- Al4CdAs4Se (R3m): HSE06 hybrid DFT formation enthalpy -0.64 eV/atom
- SnGe5SSe5 (Pm), Te on the Se site (site 5 of 5), site fraction 1/10: r2SCAN meta-GGA ΔE_sub 0.34 eV
- Ni2Zr2Sb, thin film exposing the (100) face, ~10 Å thick, indexed on the ordered crystal's axes, outermost Ni replaced by Au: HSE06 hybrid DFT electronic DOS in a window of about ±0.2 eV centered on the Fermi energy 0.427 states/eV per atom
- Mo4CrTaC4 (P2/m): r2SCAN+rVV10 calculated band gap 0.00 eV
- Hf2IrPd, (001) film, about 9 Å thick (on the ordered crystal's own axes), with Rh for the outermost Ir: HISS calculated band gap 0.00 eV
- YCuTe2 (P2/m): DD-r2SCANH calculated largest energy gap near the Fermi level 0.961 eV, calculated HOMO-LUMO energy gap ΔE_HL 0.961 eV; vs expt.: YCuTe2 (low-temperature trigonal, P-3m1): band gap = 0.6 eV (ceramic)
- SnGe11 (C2), B substituting for Ge (site 4 of 6), 1 in 22: GFN1-xTB (tight binding) calculated HOMO-LUMO energy gap ΔE_HL 0.000 eV
- Y3Cu3Sb4 (I-43d), Bi substituting for Sb, 1 in 16: r2SCAN meta-GGA a 9.582 Å, average bond length at the dopant site (3 nearest neighbors) 2.723 Å, volumetric strain based on volume per atom 0.442 %
- Cd2ZnS2Te (Imm2), (010) surface, 8.4 Å film: HSE06 hybrid DFT E_vac − E_CBM 3.83 eV
- Ni3PtCu12 (Im-3m): DFT (PBEsol) formation enthalpy -0.02 eV/atom
- Pd2ZrSc3 (P4/mmm): DFT (PBEsol) calculated band gap 0.00 eV
- CdZn2HgS3Se (P1): DFT (PBEsol) average distance between Hg and its 4 nearest neighbours 2.567 Å
- SnTiHfS6, free-standing 2D crystal: DFT (PBEsol) (remark: doubtful) E_vac − E_CBM 5.90 eV
- Sr4Zn3Si (Pmm2), Al substituting for Zn (site 1 of 3), 1 in 12: HSE06 hybrid DFT electronic DOS in a window of about ±0.4 eV centered on the Fermi energy 0.571 states/eV per atom
- Cu3SrSi2 (10-10) (P63/mmc), 10.4 Å slab: r2SCAN meta-GGA electronic DOS in a window of about ±0.2 eV centered on the Fermi energy 0.319 states/eV per atom
- Sb2SSeTe (C2/m), free-standing 2D crystal, 2-layer stack: rVV10 E_vac − E_CBM 4.94 eV
- Al7Co2Fe2 (010) (C2/m), 11.1 Å slab: EAM (force field) surface energy per unit area 1.36 J/m2
- PtSeTe (P3m1), neutral Se vacancy (site 2 of 4), 36-atom cell: rVV10 electronic DOS in a window of about ±0.4 eV centered on the Fermi energy 0.431 states/eV per atom
- Bi4SnSc5 (001) (I4/m), 8.9 Å slab: HSE06 hybrid DFT E_vac − E_F 4.58 eV
- Ti4Hf3C2N5 (R3m): DFT (PBEsol) electronic DOS in a window of about ±0.4 eV centered on the Fermi energy 0.326 states/eV per atom
- VNiNa2F7 (Imma), neutral Na monovacancy (site 1 of 2), calculated in a cell of 44 atoms: DFT (PBEsol) (remark: not the ground state) total spin magnetic moment of the cell 15 μB, maximum atom-resolved spin moment 1.665 μB
- Al2Co3Nb (P4/mmm): DFT (PBEsol) electronic DOS in a window of about ±0.4 eV centered on the Fermi energy 0.608 states/eV per atom
- GaInSSe (100) (Pmn21), 9.7 Å slab: HSE06 hybrid DFT ionization energy 6.12 eV
- Mo7Nb (R-3m), neutral antisite Nb on the Mo sublattice (site 1 of 3), 32-atom host supercell, Nb-rich regime: r2SCAN+D3(BJ)-ATM formation energy E_f -0.38 eV
- Co6Hf2B (111) (Fm-3m), 4.3 Å slab: PBEsol+DMFT maximum PM-phase persistent d-shell moment 0.592 μB, max. instantaneous d moment 1.492 μB, mass enhancement factor 1.992
- InGa3P3Sb (Pm), neutral Ga vacancy (next to 4 P), 32-atom cell: DFT-LDA calculated HOMO-LUMO energy gap ΔE_HL 0.000 eV
- Ni4TiHf2Ge4 (Immm), neutral Hf monovacancy, vs. pure elements, 33 atoms/cell: r2SCAN+rVV10 formation energy E_f 3.89 eV
- CaNi2Ga (P63/mmc), neutral Ni vacancy, 32-atom cell, from the pure elements: r2SCAN meta-GGA formation energy E_f 0.72 eV
- AlBaSiF (100) (P4/nmm), 4.2 Å slab: HISS ionization energy 4.07 eV
- ZnLa2N2 (I4/mmm), P on the N site, site fraction 1/10: DFT (PBEsol) ΔE_sub 0.82 eV
- SnIrNp (P-62m): optPBE-vdW electronic DOS in a window of about ±0.2 eV centered on the Fermi energy 1.813 states/eV per atom, spin polarisation in the vicinity of the Fermi level 81.77 %, maximum atom-resolved spin moment 3.421 μB
- Sr2CaRuO6 (Fm-3m): r2SCAN meta-GGA (remark: not the ground state) net spin moment 0.20 μB per atom